Simulation summary

Compound & Symmetry & Case & Method & Result & experiment \\
\hline
orthorhombic Li1 N3 Si2 & No. 36 & - & HSE06 & net magnetization 0.00 μ_B/atom & - \\
tetragonal H7 La1 Mg2 & No. 92 & - & HSE06 & theoretical E$_{gap}$ 3.44 eV & - \\
orthorhombic O5 W1 Zr1 & No. 62 & - & r2SCAN+rVV10 & mass density 4.36 g/cc; energy relative to the most stable decomposition products 105 meV atom⁻¹; cohesion energy 6.95 eV per atom & - \\
tetragonal H2 N2 O4 Si3 & No. 122 & - & the RPA on the volume (on r2SCAN's orbitals) & RPA atomic volume 12.03 Å^3/atom & - \\
NbNiSi & Pnma & - & r²SCAN & average volume per atom 13.4 Å^3/atom & - \\
hexagonal Mn1 Ni1 P1 & No. 189 & - & r²SCAN & incompressibility 142 GPa & - \\
triclinic Hf2 Mn1 N5 Ta1 & No. 2 & - & r²SCAN & average volume per atom 12.6 Å^3/atom & - \\
monoclinic Ge1 O4 Tc1 & No. 14 & (23$\bar{1}$) surface plane & r²SCAN & E$_{surf}$ 1.67 J m-2 & - \\
alpha-Sr$_{2}$CrO$_{4}$ & - & double counting: following, bands: pbesol, kelvin: 600 & PBEsol+DMFT at 600 K, paramagnetic & paramagnetic DMFT band gap 0.0 eV; DMFT long-time local moment along one axis in the paramagnetic state, maximum over sites 1.89 μ_B; largest single-axis instantaneous local moment from dynamical mean-field theory 2.30 μ_B & Sr2CrO4 (I4/mmm): band gap 0.3 eV (film, in-plane optical conductivity) \\
tetragonal Si5 Sn1 & No. 119 & - & PET-MAD, harmonic, on a structure that the potential relaxed and DFT didn't & frequency of the softest zone-centre optic mode with a machine-learning interatomic potential (negative when imaginary) 8 cm^-1; MLIP highest zone-center phonon frequency without the non-analytical correction 510 cm^-1; lowest phonon frequency at cell-doubling wavevectors from a machine-learning potential (negative if imaginary) -45 cm^-1; wavenumber of the largest imaginary mode from a machine-learned force field (written as negative, 0 if absent) -45 cm^-1; highest phonon frequency from a machine-learned interatomic potential 510 cm^-1 & - \\
cubic Al1 Mn3 & No. 221 & - & r²SCAN & shear elastic modulus 59 GPa; elastic modulus (E) 140 GPa & - \\
A15 V$_{3}$Pt & - & - & r²SCAN & largest atomic magnetic moment 0.71 μ_B; net magnetization 0.00 T; magnitude of the spin polarization at the Fermi level 0.00 %; FM stabilisation energy against the most favourable competing order -19 meV per magnetic atom & - \\
monoclinic O4 V3 & No. 13 & - & r²SCAN & specific capacity Q at full Li insertion 61 mAh/g; maximum strain on full Li insertion 1.0 % & - \\
trigonal Fe3 Mn4 Sb3 & No. 164 & - & r2SCAN+rVV10 & net magnetization 2.26 μ_B/atom & - \\
tetragonal caesium azide & No. 140 & nonmagnetic calculation & r²SCAN & average volume per atom 21.8 Å^3/atom & - \\
Cu2Hg2SnO5 & P-1 & - & r2SCAN+U+rVV10 & average volume per atom 14.5 Å^3/atom & - \\
Ni2N3O3F7 & P1 & - & r2SCAN+rVV10 & shear elastic modulus 21 GPa; elastic modulus (E) 53 GPa & - \\
tetragonal silicon(IV) sulfide & - & - & HSE06 & theoretical direct gap E$_{g}$^dir 4.33 eV & - \\
triclinic Cr1 Ga1 Mo1 Te4 & No. 2 & - & r2SCAN+rVV10 & average volume per atom 29.2 Å^3/atom & - \\
Ti2VTeSe4 & P1 & - & r2SCAN+rVV10 & formation enthalpy -1.15 eV per atom & - \\
Sr2PbHf6O16 & R-3 & - & HSE06 & average volume per atom 12.7 Å^3/atom & - \\
monoclinic Ge3 Te6 Tm2 & No. 5 & - & r2SCAN+rVV10 & average volume per atom 30.3 Å^3/atom & - \\
tetragonal As2 Mn2 O2 Sr2 Zn1 & No. 139 & - & r²SCAN & average volume per atom 17.7 Å^3/atom & - \\
monoclinic Cu1 Hf1 O5 Sn1 & No. 4 & - & r2SCAN+rVV10 & formation enthalpy -2.31 eV per atom & - \\
tetragonal Bi1 Mg1 Na1 Se1 Sr1 & No. 129 & - & HSE06 with spin-orbit coupling & difference between the direct and fundamental band gaps (HSE06+SOC) 0.00 eV; spin–orbit lowering of the HSE06 gap E$_{g}$ 0.51 eV & - \\
orthorhombic indium monobismuthide & No. 58 & - & PBEsol & net magnetization 0.00 μ_B/atom & - \\
monoclinic Ba2 Co1 Cu1 N2 & No. 14 & - & r²SCAN & average volume per atom 20.6 Å^3/atom & - \\
triclinic Co1 Cu2 O5 Sb1 & No. 2 & - & r2SCAN+U+rVV10 & mass density 5.82 g/cc; energy relative to the most stable decomposition products 103 meV atom⁻¹ & - \\
HfNbSi2 & P21/m & - & r²SCAN & average volume per atom 16.1 Å^3/atom & - \\
Mg3VO4 & R-3m & - & r2SCAN+U, without spin-orbit coupling, over all directions & conduction-band effective mass 0.39 m_e & - \\
TiW3 & Immm & - & r²SCAN & incompressibility 256 GPa & - \\
orthorhombic inverse perovskite Ca$_{3}$SiO & No. 62 & - & HSE06 & theoretical direct gap E$_{g}$^dir 0.61 eV & band gap 0.87 eV (powder, diffuse reflectance) \\